Computed values

We ran PBE on Ca2ZnO3 [Immm] and found that its density is 4.181 g/cm³, its mean distance to the nearest neighbour is 2.270 Å, its lattice constant a is 3.294 Å, its lattice constant b is 4.760 Å, its lattice constant c is 9.807 Å and its mean distance from the Ca site to its 6 nearest neighbours is 2.370 Å.
We ran PBE on nickel cobalt silicide (NiCoSi$_{4}$) [R$\bar{3}$m, No. 166] and found that its density is 4.900 g/cm³, its mean distance to the nearest neighbour is 2.311 Å, its lattice constant a is 3.803 Å, its lattice constant c is 18.67 Å and its mean distance from the Ni site to its 8 nearest neighbours is 2.349 Å.
When HfZrSn2S8 [Pm] (-2% biaxial strain in the (001) plane) is calculated with PBE+D3(BJ), the volume is 22 Å³ per atom.
When Ga$_{4}$Te$_{2}$SeS [P3m1, No. 156] is calculated with PET-OMAD-S+D3(BJ) (machine-learned potential), the elastic constant C44 is 12.75 GPa and the Poisson's ratio (Hill average) is 0.266.
We ran PBE+D4 on zinc-blende GaSb [F-43m] (+0.8% biaxial strain in the (110) plane) and found that its volume is 29 Å³ per atom.
When Pb2TiRuO6 [Pmm2] (+0.8% biaxial strain in the (001) plane) is calculated with PBE, the volume is 13 Å³ per atom.
We ran PBEsol on sodium lithium chromium fluoride (NaLiCr$_{2}$F$_{8}$) [Immm, No. 71] (+0.8% biaxial strain in the (100) plane) and found that its longest distance from Cr to its first shell of neighbours is 1.956 Å and its strain normal to the (100) plane is -0.280 %.
When tantalum oxide (Ta$_{2}$O$_{5}$) [Cmmm, No. 65] (-3% uniaxial strain along [100]) is calculated with r2SCAN (remark: doubtful), the hole mass (harmonic mean over directions) is 2.255 m_e.
We ran PET-OMat-S (machine-learned potential) on wurtzite BN and found that its formation energy is -1.2 eV per atom. Experiment gives it a formation enthalpy of -263.2 kJ/mol (powder, 298.15 K, fluorine bomb calorimetry).
We ran PBEsol on NaI [Fm-3m] (-3% uniaxial strain along [111]) (remark: doubtful; without LO-TO splitting) and found that its highest zone-center phonon frequency is 132 cm⁻¹. Experimentally, NaI (Fm-3m) has a highest zone-centre phonon of 115 cm⁻¹ (film, far-infrared transmission).
We ran PET-OMat-S (machine-learned potential) on PtCoAl intermetallic [P3m1, No. 156] (remark: without LO-TO splitting) and found that its highest zone-center phonon frequency is 344 cm⁻¹.
We ran MACE-MPA-0 (machine-learned potential) on monoclinic CoGe (+3% shear strain between [010] and [100]) and found that its energy relative to the unstrained cell is 3.423 meV/atom and its shear stress is 2.756 GPa.
When a 2D sheet of W$_{4}$Te$_{3}$S$_{5}$ (+0.75% biaxial strain in its plane) is calculated with PBEsol, the density of states within about 0.2 eV of the Fermi level is 0.218 states/eV per atom, the energy relative to the unstrained cell is 1.294 meV/atom and the mean in-plane stress, positive in tension is 1.055 N/m.
When W$_{2}$S$_{3}$Te [Imm2, No. 44] (+2.4% biaxial strain in the (010) plane, other dimensions held) is calculated with PBE+D3(BJ), the mean electron effective mass is 0.41 electron masses.
We ran GFN1-xTB (tight binding) on rhombohedral Bi2Se3 [R-3m] (+1% biaxial strain in the (0001) plane) (remark: without LO-TO splitting) and found that its highest zone-center phonon frequency is 205 cm⁻¹. In the lab, Bi2Se3 (R-3m) shows a highest zone-centre phonon of 178 cm⁻¹ (at 4 K, by Raman scattering, on a single crystal).
When manganese nickel phosphide (MnNiP) [P$\bar{6}$2m, No. 189] (-3.6% biaxial strain in the (0001) plane, other dimensions held) is calculated with PBE, the net magnetic moment is 0.7 μB per atom.